{"compound": "HfCdN2", "space_group": "P3m1", "method": "HISS", "remark": "without LO-TO splitting", "highest Γ-point phonon frequency [cm-1]": 701}
{"compound": "Ga2FeMn", "space_group": "P4/mmm", "method": "DFT (r2SCAN)", "magnetic moment per atom [Bohr magnetons per atom]": 1.41}
{"compound": "InGa4Al3As8", "space_group": "R3m", "method": "DFT (r2SCAN)", "mass per unit volume [g/cc]": 4.746, "mean nearest-neighbour distance [Å]": 2.462, "lattice parameter a [Å]": 4.048, "length of lattice vector c [Å]": 79.42, "⟨d⟩ from the As site to its 4 NNs [Å]": 2.481}
{"compound": "MgNbIrZn", "space_group": "F-43m", "method": "r2SCAN+rVV10", "calculated bandgap energy [eV]": 0.20}
{"compound": "PtLaGe3", "space_group": "I4mm", "system": "+3% [001] uniaxial strain", "method": "MACE-MPA-0 (machine-learned potential)", "lowest zone-center optical phonon frequency (negative if imaginary) [cm-1]": 69.03}
{"compound": "wurtzite ZnO", "space_group": "P63mc", "method": "PBEsol+D3(BJ)", "atomic volume [Å3/atom]": 11.6, "experiment": "volume = 11.90 Å³/atom (293 K, diffraction)"}
{"compound": "rock-salt zirconium mononitride", "space_group": "Fm-3m", "system": "(111) in-plane biaxial strain of -0.8%", "method": "DFT (PBEsol)", "atomic volume [Å3/atom]": 11.7, "experiment": "unstrained ZrN (Fm-3m): volume = 11.99 Å³/atom (diffraction)"}
{"compound": "manganese(II) hexafluorotitanate", "space_group": "R-3", "method": "rev-vdW-DF2", "magnetic moment per atom [Bohr magnetons per atom]": 0.62}